{"compound": "In2Te", "space_group": "P-3m1", "method": "r2SCAN", "remark": "without LO-TO splitting", "highest-frequency Γ mode without LO–TO splitting [1/cm]": 107}
{"compound": "Ga2PSb", "space_group": "#160", "method": "HSE06", "volume per atom [Å3/atom]": 24}
{"compound": "Pt3In", "space_group": "Cmmm", "method": "LDA", "volume per atom [Å3/atom]": 16, "measured": "Pt3In (Pm-3m): volume 15.86 Å³/atom (diffraction)"}
{"compound": "CuAg", "space_group": "#187", "method": "MS2", "density of states N(E) averaged over approximately E_F ± 0.2 eV [states/eV per atom]": 0.307, "mean magnitude of the group velocity on the Fermi surface [10⁵ m/s]": 11.05}
{"compound": "NaAuC2", "space_group": "#187", "method": "LDA", "volume per atom [Å3/atom]": 20}
{"compound": "Ti3TaAl2N2", "space_group": "#156", "method": "PET-MAD-S 1.6 (machine-learned potential)", "remark": "without LO-TO splitting", "highest-frequency Γ mode without LO–TO splitting [1/cm]": 596}
{"compound": "CaCo2O6", "space_group": "#162", "system": "uniaxial strain ∥ [11-20]: +0.75%", "method": "HSE12s", "remark": "doubtful: the run may have ended in a false, metastable or unconverged electronic or spin state", "volume per atom [Å3/atom]": 11}
{"compound": "half-Heusler LuPdBi", "method": "HSEsol", "volume per atom [Å3/atom]": 23}
{"compound": "cubic perovskite CsHgF3", "space_group": "Pm-3m", "system": "-2.4% biaxial strain in the (111) plane", "method": "PBEsol", "remark": "doubtful", "reciprocal of the direction-averaged inverse hole effective mass [m_0]": 0.839}
{"compound": "CrCu3", "space_group": "#221", "method": "rVV10", "remark": "not the ground state", "ΔE_f [eV per atom]": 0.3}
{"compound": "Ag2ZnSiSSe3", "space_group": "#8", "system": "(100) in-plane biaxial strain of -2.4%", "method": "LDA", "volume per atom [Å3/atom]": 22}
{"compound": "InGaAlSb3", "space_group": "#9", "method": "HSE06", "average distance from Sb to its 4 nearest neighbors [Å]": 2.721}
{"compound": "Os2O5", "space_group": "#12", "method": "PET-OMat-S (machine-learned potential)", "softest optical mode frequency at q = 0 (negative if unstable) [1/cm]": 122.6}
{"compound": "SrPdO3", "space_group": "#182", "method": "PBEsol+DMFT", "maximum long-time d-shell magnetic moment in the paramagnetic phase [μB]": 0.038, "largest instantaneous d-electron local moment [μB]": 1.110}
{"compound": "WP", "space_group": "#194", "system": "initially NiAs-type", "method": "PET-OMAD-S (machine-learned potential)", "volume per atom [Å3/atom]": 14, "measured": "WP (Pnma): volume 14.39 Å³/atom (diffraction)"}
{"compound": "RbAgSnCl6", "space_group": "#149", "method": "PBEsol", "Hill-averaged shear modulus G_H [GPa]": 4.50, "Hill-averaged Young's modulus [GPa]": 12.23, "C11 [GPa]": 27.02, "C12 [GPa]": 17.58, "C13 [GPa]": 10.00}
{"compound": "L21 ZrPd2Al", "system": "(001) in-plane biaxial strain of +3%", "method": "WC", "remark": "without LO-TO splitting", "highest-frequency Γ mode without LO–TO splitting [1/cm]": 268}
{"compound": "CdZnSi2As4", "space_group": "#82", "method": "WC", "reciprocal of the direction-averaged inverse hole effective mass [m_0]": 0.138}
{"compound": "SrCaPBr", "space_group": "R3m", "system": "on the lattice of SrCaAsBr", "method": "DSH", "calculated direct band gap [eV]": 2.906}
{"compound": "MgPtCuGa", "space_group": "#216", "method": "r2SCAN", "remark": "without LO-TO splitting", "highest-frequency Γ mode without LO–TO splitting [1/cm]": 296}
{"compound": "TiPtAuAg", "space_group": "I-4m2", "method": "PBEsol", "ΔE_f [eV per atom]": -0.4}
{"compound": "InB4PSbAs3", "space_group": "#1", "method": "HSE06", "remark": "doubtful: it includes the strain energy of another functional's geometry", "formation energy referenced to the I-4 phases of InB4PSb4 and InB4PAs4 [meV per atom]": 20.62}
{"compound": "Zr3CN", "space_group": "#155", "method": "PBEsol", "bulk modulus K [GPa]": 198}
{"compound": "LiAuF4", "space_group": "C2/m", "method": "r2SCAN", "unit cell dimension a [Å]": 7.112, "lattice parameter b [Å]": 6.406, "mass density [g/cc]": 5.979, "mean nearest-neighbour distance [Å]": 1.928, "average distance from Li to its 6 nearest neighbors [Å]": 2.076}